Calculated properties

* CuAu-ordered InGaP2 [P-4m2], +1% biaxial strain in the (001) plane: PBE (remark: without LO-TO splitting) highest zone-center phonon frequency 320 cm⁻¹ [expt.: unstrained InGaP2 (alloy, F-43m): highest zone-centre phonon = 372 cm⁻¹ (infrared transmission)]
* Mo-W-Ru-Co compound MoWRu4Co2 [No. 187], (0001) in-plane biaxial strain of -1%: revPBE net magnetic moment 0.39 μB per atom
* cesium lithium tungsten oxide CsLiWO4 [No. 216]: PBE density 4.117 g/cm³, mean distance to the nearest neighbour 2.059 Å, lattice constant a 8.552 Å, mean distance from the W site to its 4 nearest neighbours 1.789 Å
* Pd2SiGe [No. 26]: PBE density of states within about 0.2 eV of the Fermi level 0.279 states/eV per atom